GGA-PBE predicts that Er1 Fe2 Si2 (I4/mmm) (no spin) has a shear modulus of 82 GPa and a Young's modulus of 208 GPa. r2SCAN+rVV10 gives Ge1 Mn1 Na2 O4 (Pc) a largest site-resolved magnetic moment of 3.96 μ_B, a saturation magnetisation μ_0M_s of 0.00 T and an energy gain of the FM state over the most stable alternative spin configuration of -2 meV per magnetic atom. r2SCAN+rVV10 predicts that F6 H6 Na2 O1 (P2₁/c) has a calculated band gap of 7.7 eV. r²SCAN gives Mg1 O3 Si1 (Cc) an ion-clamped dielectric constant (r²SCAN) of 2.35. Experimentally, Mg1 O3 Si1 (Pbca) has an electronic permittivity of 2.66 (along c, 60 K, polarised infrared reflectance). r²SCAN predicts that Cd1 Mg3 Sm2 (P3̄m1) has a cell volume per atom of 26 A^3/atom. r²SCAN predicts that Cr1 Nb1 Si1 (P6̄2m) (no spin) has a bulk modulus B_0 of 225 GPa. r2SCAN+U predicts that Cr1 O5 Si2 (Imma) has a calculated density of 1.91 g/cm^3 and an energy above the convex hull of competing phases of 69 meV atom⁻¹. r2SCAN0 predicts that LiHB2O4 (P1) has a calculated lowest direct bandgap of 10.58 eV, a calculated density of 2.78 g/cm^3 and an energy above the convex hull of competing phases of 49 meV atom⁻¹. r2SCAN+U predicts that LiFeF3 (Fddd) (remark: the magnetic order is undecided) has a net spin moment of 0.8 μ_B/atom. r2SCANh predicts that H1 Lu3 O10 Ta2 (P2₁/c) has a cell volume per atom of 12 A^3/atom. PBEsol+DMFT at 1200 K predicts that K2FeO4 (C2/m) (double counting: following, kelvin: 1200) has a magnetic-ion share of the DMFT DOS at the gap edge where that share is smaller (0 if gapless or if a wide band sets the gap) of 47 %. HSEsol predicts that Cl3 Ge1 Na1 (P6₃) has a net spin moment of 0.0 μ_B/atom. DD-r2SCANH gives Li1 Mg3 O11 P3 (Pnma) a calculated band gap of 10.1 eV. r²SCAN gives LuBS3 (R-3c) (no spin) a cell volume per atom of 21 A^3/atom. r2SCAN+U gives thortveitite-type Co₂P₂O₇ a largest site-resolved magnetic moment of 2.63 μ_B, a saturation magnetisation μ_0M_s of 0.00 T and an energy gain of the FM state over the most stable alternative spin configuration of -3 meV per magnetic atom. r²SCAN predicts that B1 K2 Pt4 (I4/mmm) has a cell volume per atom of 23 A^3/atom.